First-principles data

DFT-r2SCAN predicts that the NaMgScTe3 (11-20) surface [R3m] has a surface energy γ of 0.48 J m-2.
DFT-r2SCAN gives Cu2Be2GeO5 [Cmc21] a magnetic moment per atom of 0.00 μ_B/atom.
DFT-r2SCAN gives Ba2ScCrN4 [P-1] (remark: the magnetic order is undecided) a maximum on-site magnetic moment of 0.45 μB, a saturation magnetisation μ_0M_s of 0.04 T, a magnitude of the spin polarisation of the Fermi-level density of states of 96 % and a min(E_non-FM) − E_FM of 2 meV per magnetic atom.
DFT (LDA) gives CoGa2 [Fm-3m] a theoretical density of 7.81 g/cm^3, an energy relative to the most stable decomposition products of 122 meV per atom and a Fermi-level density of states of 0.66 per eV per atom.
r2SCAN+rVV10 predicts that Y2SbO5 [P-1] has an atomic volume of 13.7 Å³ per atom.
r2SCAN+rVV10 gives TiWO5 [P21] a calculated smallest direct band-gap energy E_g,dir of 2.10 eV.
r2SCAN+U predicts that Al2O3 [C2/m] has a calculated smallest direct band-gap energy E_g,dir of 6.21 eV. Measurements on Al2O3 (R-3c) find a band gap of 8.8 eV.
r2SCAN+rVV10 gives Fe2SeS2 [C2/c] an atomic volume of 18.8 Å³ per atom.